First-principles data

Task: estimate the SevenNet-l3i5 (machine-learned potential) result for C1 O6 Si2 (space group C222) (remark: without LO-TO splitting).
Answer: highest Γ-point phonon frequency 1220 1/cm

Q: What does MACE-MPA-0 (machine-learned potential) give for Br1 Cs1 Ge1 I2 (space group Cm) (remark: without LO-TO splitting)?
A: The highest Γ-point phonon frequency is 177 1/cm.

Q: What does LDA give for rocksalt scandium bismuthide (remark: without LO-TO splitting)?
A: The highest Γ-point phonon frequency is 201 1/cm.

Task: estimate the SevenNet-0 (machine-learned potential) result for Mo1 O6 Te1 (space group P4/mmm) (remark: without LO-TO splitting).
Answer: highest Γ-point phonon frequency 805 1/cm

Q: What does PET-OMat-S (machine-learned potential) give for Al4 Au4 Ba1 Ti1 (space group P4mm) (remark: without LO-TO splitting)?
A: The highest Γ-point phonon frequency is 387 1/cm.

Q: What does r²SCAN+rVV10 give for H2 Ni1 O2 (space group P3̄m1) (remark: without LO-TO splitting)?
A: The highest Γ-point phonon frequency is 3753 1/cm.
In the lab, H2 Ni1 O2 (P-3m1) shows a highest zone-centre phonon of 3636 cm⁻¹ (beta, brucite type, powder, 300 K, FTIR transmission).

Task: estimate the SevenNet-0 (machine-learned potential) result for Ir2 Si2 Th1 (space group P4/nmm) (biaxially strained by -1.5% in the (001) plane) (remark: without LO-TO splitting).
Answer: highest Γ-point phonon frequency 392 1/cm

Task: estimate the PBEsol result for Pb1 S1 Se2 Sn2 (space group P3̄m1) (biaxially strained by -3.6% in the (112̄0) plane) (remark: without LO-TO splitting).
Answer: highest Γ-point phonon frequency 222 1/cm

Task: estimate the PBE result for ZrMoN2 (space group P-3m1) (remark: without LO-TO splitting).
Answer: highest Γ-point phonon frequency 540 1/cm

Task: estimate the r²SCAN result for trigonal barium disilicide (remark: without LO-TO splitting).
Answer: highest Γ-point phonon frequency 402 1/cm
In experiments on BaSi2 (orthorhombic, Pnma), the highest zone-centre phonon is 486 cm⁻¹ (film, Raman microscopy).

Q: What does PBE+D3(BJ) give for Br1 Nb1 P1 (space group P6̄m2) (remark: without LO-TO splitting)?
A: The highest Γ-point phonon frequency is 303 1/cm.

Q: What does LDA give for TlBiS2 (space group R-3m) (remark: without LO-TO splitting)?
A: The highest Γ-point phonon frequency is 242 1/cm.

Task: estimate the PET-OMAD-S (machine-learned potential) result for NbWC (space group P3m1) (remark: without LO-TO splitting).
Answer: highest Γ-point phonon frequency 643 1/cm

Q: What does GFN1-xTB (tight binding) give for PbSi5C6 (space group P3m1) (remark: without LO-TO splitting)?
A: The highest Γ-point phonon frequency is 881 1/cm.

Task: estimate the PBEsol result for AgO (silver(II) oxide) (space group P4₂/mmc) (biaxially strained by +0.8% in the (001) plane) (remark: without LO-TO splitting).
Answer: highest Γ-point phonon frequency 473 1/cm

Task: estimate the CHGNet 0.3.0 (machine-learned potential) result for Co1 Mn1 O8 W2 (space group P2) (remark: without LO-TO splitting).
Answer: highest Γ-point phonon frequency 770 1/cm

Q: What does PBEsol give for Hf1 N6 Zr5 (space group P2/m) (remark: without LO-TO splitting)?
A: The highest Γ-point phonon frequency is 520 1/cm.

Task: estimate the PET-MAD-S 1.6 (machine-learned potential) result for Cl6 Cs1 Ge2 Rb1 (space group Pm) (remark: without LO-TO splitting).
Answer: highest Γ-point phonon frequency 315 1/cm

Q: What does PBE give for Hg1 Mg1 O4 Zn2 (space group P3m1) (remark: without LO-TO splitting)?
A: The highest Γ-point phonon frequency is 557 1/cm.

Task: estimate the PBE result for TiSiO4 (space group F-43m) (remark: without LO-TO splitting).
Answer: highest Γ-point phonon frequency 1053 1/cm

Task: estimate the MACE-MPA-0+D3(BJ) (machine-learned potential) result for Al2 Hf1 O6 Pb1 (space group P4/mmm) (remark: without LO-TO splitting).
Answer: highest Γ-point phonon frequency 860 1/cm

Task: estimate the SevenNet-0 (machine-learned potential) result for B2 IrAl (remark: without LO-TO splitting).
Answer: highest Γ-point phonon frequency 187 1/cm

Q: What does EAM (force field) give for Ag1 Cu1 Mg1 (space group Imma) (remark: without LO-TO splitting)?
A: The highest Γ-point phonon frequency is 254 1/cm.

Task: estimate the rev-vdW-DF2 result for omega-titanium (remark: without LO-TO splitting).
Answer: highest Γ-point phonon frequency 214 1/cm

Task: estimate the EAM (force field) result for hcp iron (+3% [112̄0] uniaxial strain, lateral dimensions fixed) (remark: without LO-TO splitting).
Answer: highest Γ-point phonon frequency 251 1/cm

Q: What does MACE-MPA-0 (machine-learned potential) give for Sr3Zr2HfO9 (space group P-3m1) (remark: without LO-TO splitting)?
A: The highest Γ-point phonon frequency is 806 1/cm.

Q: What does PBEsol give for wurtzite zinc selenide (space group P6₃mc) (remark: without LO-TO splitting)?
A: The highest Γ-point phonon frequency is 213 1/cm.
When ZnSe (zinc blende, F-43m) is measured, the highest zone-centre phonon is 205 cm⁻¹ (powder, 300 K, Raman scattering).

Task: estimate the SCC-DFTB+LJ (tight binding) result for a sheet of C (+1.6% biaxial strain in its plane) (remark: without LO-TO splitting).
Answer: highest Γ-point phonon frequency 1657 1/cm

Task: estimate the EAM (force field) result for Co1 Fe1 Ni2 (space group Pmm2) (remark: without LO-TO splitting).
Answer: highest Γ-point phonon frequency 311 1/cm

Task: estimate the MACE-MPA-0 (machine-learned potential) result for ordered Zr₀.₂Hf₀.₈N (space group R3̄m) (remark: without LO-TO splitting).
Answer: highest Γ-point phonon frequency 460 1/cm

Q: What does EAM (force field) give for Mo1 Ta1 (space group Pm3̄m) (biaxially strained by +0.5% in the (111) plane) (remark: without LO-TO splitting)?
A: The highest Γ-point phonon frequency is 177 1/cm.

Q: What does PBEsol give for LiH (lithium hydride) (space group Fm3̄m) (remark: without LO-TO splitting)?
A: The highest Γ-point phonon frequency is 622 1/cm.
In experiments on it, the highest zone-centre phonon is 592 cm⁻¹ (zone-centre TO phonon).